DFT results

Task: estimate the DFT-HSE06 result for monoclinic potassium magnesium copper sulfide (KMgCuS2) (space group P2/c, #13) (under 4.5 GPa).
Answer: calculated E_g^dir 3.184 eV

Task: estimate the CAM-B3LYP result for trigonal Cd3Zn3S2Te4 (space group P3m1, #156) (under +3.38% shear between [1-100] and [0001]).
Answer: calculated E_g^dir 3.381 eV, E_strained − E_unstrained 1.925 meV per atom and σ_shear 0.629 GPa

Task: estimate the DFT-HSE06 result for vacancy-ordered double perovskite Rb2SnCl6 (space group Fm-3m) (-1% uniaxial strain along [001]).
Answer: calculated E_g^dir 3.866 eV
Experiment gives unstrained Rb2SnCl6 (Fm-3m) an optical gap of 4.42 eV (powder, diffuse reflectance).

Q: What does HISS give for monoclinic gallium aluminum arsenide (GaAlAs2) (space group C2/m, #12)?
A: The calculated E_g^dir is 1.353 eV.

Q: What does DD-RSH-CAM give for hexagonal LiIBr2 (space group P63/mmc, #194)?
A: The calculated E_g^dir is 2.509 eV.

Q: What does vdW-DF2 give for Mg3ZnO4 (space group Pmmm) (-2.4% biaxial strain in the (001) plane)?
A: The calculated E_g^dir is 3.347 eV.

Task: estimate the evGW0@r²SCAN result for orthorhombic cadmium lead sulfide (CdPb2S3) (space group Immm, #71).
Answer: calculated E_g^dir 1.835 eV

Task: estimate the TASK result for MgZnS2 (space group R3m) (-4.5% biaxial strain in the (0001) plane).
Answer: calculated E_g^dir 4.335 eV

Task: estimate the r²SCAN+rVV10 result for trigonal tin platinum sulfide (SnPtS4) (space group P-3m1, #164) (ε_[1-100] = +3%, uniaxial).
Answer: calculated E_g^dir 1.528 eV

Q: What does DFT-r2SCAN give for K2SnBr4 (space group C2/m)?
A: The calculated E_g^dir is 2.842 eV.

Q: What does HISS give for monoclinic ZnAl2SeS3 (space group Cm, #8)?
A: The calculated E_g^dir is 4.102 eV.

Q: What does HISS give for Ge3Si6C (space group Cm) (+1.5% uniaxial strain along [001])?
A: The calculated E_g^dir is 1.254 eV, the E_strained − E_unstrained is 2.946 meV per atom and the axial stress under uniaxial loading (tensile positive) is 3.394 GPa.

Task: estimate the HSEsol+SOC result for YRhTe (space group F-43m).
Answer: calculated E_g^dir 0.726 eV

Task: estimate the DFT-HSE06 result for monoclinic calcium selenide (CaSe2) (space group C2/c, #15).
Answer: calculated E_g^dir 1.324 eV

Q: What does DFT-PBEsol give for rhombohedral cadmium magnesium telluride (Cd2Mg5Te7) (space group R3m, #160)?
A: The calculated E_g^dir is 1.549 eV.

Q: What does HSE06+D3(BJ) give for hexagonal C6N6O3 (space group P63/m, #176)?
A: The calculated E_g^dir is 3.794 eV, the hole eff. mass (directional harmonic avg.) is 5.743 mₑ, the G_H is 4.62 GPa, the VRH Young's modulus is 11.75 GPa, the stiffness matrix element C11 is 16.91 GPa and the stiffness matrix element C12 is 3.32 GPa.

Q: What does MS-PBEl give for hexagonal YHBr2 (space group P63/mmc, #194)?
A: The calculated E_g^dir is 4.136 eV.

Q: What does DFT-HSE06 give for ZnMoO4 (space group P2/c)?
A: The calculated E_g^dir is 3.545 eV.
Experiment gives ZnMoO4 (P2/c) a band gap of 3.22 eV (wolframite).

Q: What does DFT (LDA) give for BeLiVO4 (space group I-4) (+2.25% biaxial strain in the (100) plane)?
A: The calculated E_g^dir is 3.474 eV.

Q: What does DFT-r2SCAN give for 2H-YCuO2 (biaxially strained by -1.6% in the (10-10) plane)?
A: The calculated E_g^dir is 3.014 eV.

Task: estimate the DFT-HSE06 result for trigonal Mg2SeTe (space group P3m1, #156) (under 6 GPa).
Answer: calculated E_g^dir 2.925 eV

Task: estimate the r²SCAN+SOC result for rhombohedral Cd5PbSSe5 (space group R3, #146).
Answer: calculated E_g^dir 1.390 eV

Q: What does PBEsol+U+D4 give for trigonal Cd3Se2Te (space group P3m1, #156) (remark: doubtful: the gap is so narrow that the bands may be crossed or inverted)?
A: The calculated E_g^dir is 0.092 eV.

Q: What does HSE12s give for cubic scandium indium nitride (Sc3InN4) (space group Pm-3m, #221) (under 2.5 GPa)?
A: The calculated E_g^dir is 1.952 eV.

Task: estimate the evGW0@r²SCAN result for alpha-mercury sulfide (ε_[0001] = -0.75%, uniaxial).
Answer: calculated E_g^dir 2.540 eV
As measured, unstrained HgS (hexagonal, P3121) has a band gap of 2.0 eV (300 K).

Task: estimate the B1WC result for trigonal Pb3HgS2Te2 (space group P3m1, #156).
Answer: calculated E_g^dir 1.520 eV

Q: What does r²SCAN+D4 give for orthorhombic Ba4SeTe3 (space group Pmmm, #47) (under 6 GPa)?
A: The calculated E_g^dir is 1.700 eV.

Q: What does DFT-PBEsol give for pyrite iron disulfide (under 10 GPa)?
A: The calculated E_g^dir is 0.277 eV.

Q: What does DFT-HSE06 give for monoclinic SrCd2PbTeSe3 (space group Pm, #6)?
A: The calculated E_g^dir is 2.166 eV.

Q: What does r²SCAN50 give for Li2CaSiSe4 (space group I-4)?
A: The calculated E_g^dir is 6.241 eV.

Q: What does DFT-PBEsol give for tetragonal zinc hafnium nitride (ZnHfN2) (space group I-42d, #122) (biaxially strained by +1.6% in the (001) plane)?
A: The calculated E_g^dir is 2.681 eV.

Task: estimate the vdW-DF2 result for orthorhombic SnGeSi6 (space group Pmm2, #25) (under +4.5% shear between [010] and [001]).
Answer: calculated E_g^dir 0.579 eV